According to vdW-DF-C09, an isolated sheet of ZrSeTe in P3m1, No. 156 (3 layers) has a theoretical VBM–CBM gap of 0.00 eV.
Experimentally, bulk CdCl2 (R-3m) has a band gap of 6.4 eV (single crystal, near-normal-incidence reflectance). At the PBEsol+D3(BJ) level, a sheet of CdCl2 in R-3m (1 layer) shows a theoretical VBM–CBM gap of 4.00 eV.
According to PBE0@PBE, GeSi₅ in Imm2, No. 44 has a theoretical VBM–CBM gap of 1.69 eV.
According to HSE03, an In₃As₂Sb(11-20) slab in P3m1, No. 156 (6.6 Å film) has a theoretical VBM–CBM gap of 0.68 eV.
According to DFT (LDA), Al₂In₃N₂As₃ in Cm, No. 8 has a theoretical VBM–CBM gap of 0.00 eV.
In experiments on GeP (C2/m), the band gap is 0.9 eV. According to PBE0@PBE, germanium phosphide in C2/m, No. 12 has a theoretical VBM–CBM gap of 1.27 eV.
Experiment gives bulk BiMgK (P4/nmm) a band gap of 0.02 eV (single crystal, 5.2 K, scanning tunnelling spectroscopy). At the DFT-PBEsol level, a BiMgK(100) slab in P4/nmm, No. 129 (7.3 Å film) shows a theoretical VBM–CBM gap of 0.38 eV.
Experiment gives KTa0.5Nb0.5O3 (alloy) a band gap of 3.6 eV. According to HSE06@PBE, NbTaK₂O₆ in P4mm, No. 99 has a theoretical VBM–CBM gap of 3.66 eV.
Experimentally, bulk Ta2O5 (phase not stated) has a band gap of 3.9 eV. According to HSE06@PBE, a tantala(010) slab in Pmmn, No. 59 (19.7 Å film) has a theoretical VBM–CBM gap of 2.96 eV.
At the HSE06@PBE level, a LiSbSe₂(010) slab in Cm, No. 8 (8.6 Å film) shows a theoretical VBM–CBM gap of 0.82 eV.
As measured, bulk ZrSSe (alloy, P-3m1) has a band gap of 1.32 eV (optical absorption). At the HSE06@PBE level, a sheet of ZrSSe in P3m1 (2 layers) shows a theoretical VBM–CBM gap of 1.38 eV.
When bulk AgCl (Fm-3m) is measured, the band gap is 3.2 eV (298 K). According to hybrid DFT (HSE06), a B1 silver chloride(001) slab (16.8 Å film) has a theoretical VBM–CBM gap of 2.54 eV.
According to DFT-PBE, Bi₂In₂Ni₃ in C2/m, No. 12 has a theoretical VBM–CBM gap of 0.00 eV.
When bulk GeO2 (hexagonal, quartz type, P3121) is measured, the band gap is 6.6 eV. At the PBE+D3(BJ) level, the (0001) surface of alpha-quartz GeO2 in P3121 (7.6 Å film) shows a theoretical VBM–CBM gap of 2.84 eV.
At the DFT-PBE level, Al₄AsP₂Sb in Pmm2, No. 25 shows a theoretical VBM–CBM gap of 0.59 eV.
In the lab, CuSbS2 (Pnma) shows an optical gap of 1.5 eV (surface oxidised to antimony oxide, optical measurements). According to DFT-PBE, a chalcostibite copper antimony disulfide(010) slab in Pnma, No. 62 (3.8 Å film) has a theoretical VBM–CBM gap of 0.78 eV.